According to r2SCAN, Pd13Ga2 in #12 has a volume of 14.8 Å³/atom.
At the r2SCAN+rVV10 level, In2Se5 in #5 shows a volume of 28.2 Å³/atom.
At the r2SCAN level, CaZr3O in Cmcm shows a volume of 20.8 Å³/atom.
According to r2SCAN+rVV10, SrN2 in #139 has a volume of 15.2 Å³/atom.
According to LDA, ZrZn3 in #194 has a volume of 15.1 Å³/atom.
At the HSE06+D3 level, Cu2SnSeS2 in #36 shows a volume of 20.4 Å³/atom.
According to r2SCAN+rVV10, Ba2OSe in #129 has a volume of 29.1 Å³/atom.
According to PBEsol, Hg5TeSe4 in P3m1 has a volume of 30.0 Å³/atom.
According to r2SCAN, Sr8MgMn3Ge8O4S24 in I-4 has a volume of 23.6 Å³/atom.
According to r2SCAN, Zn2TiON2 in #186 has a volume of 11.9 Å³/atom.
At the r2SCAN level, BaCaO2 in #62 shows a volume of 17.6 Å³/atom.
At the r2SCAN+rVV10 level, oP10-CrB4 shows a volume of 7.3 Å³/atom. When CrB4 (Immm) is measured, the volume is 7.48 Å³/atom (293 K, diffraction).
According to r2SCAN, Th2S3-type Ti2O3 has a volume of 9.0 Å³/atom. When Ti2O3 (R-3c) is measured, the volume is 10.53 Å³/atom (diffraction).
According to r2SCAN, tetragonal scheelite BiVO4 has a volume of 12.7 Å³/atom. Measurements on BiVO4 (Pbcn) find a volume of 13.51 Å³/atom (diffraction).
At the r2SCAN level, colquiriite-type LiCaGaF6 shows a volume of 12.1 Å³/atom.
According to r2SCAN, Ca3Cr2O7 in #36 has a volume of 11.2 Å³/atom.
According to r2SCAN+U+rVV10, CuMg9O10 in #12 has a volume of 9.2 Å³/atom.
According to r2SCAN, Zr3Al3C5 in #194 has a volume of 12.2 Å³/atom.
At the r2SCAN+D4 level, YO(NO3) in #54 shows a volume of 11.5 Å³/atom.
According to r2SCAN+rVV10, SnP2S6 in #146 has a volume of 22.6 Å³/atom.
At the r2SCAN+U level, Sr8O7(O2) in #71 (spin-restricted) shows a volume of 17.0 Å³/atom.
According to PBEsol, Ba15PbHf16O48 in #8 has a volume of 14.3 Å³/atom.
At the r2SCAN level, Zn3SeS2 in #9 shows a volume of 20.6 Å³/atom.
According to r2SCAN+U, Ca3NiV12O32 in C2/m has a volume of 12.9 Å³/atom.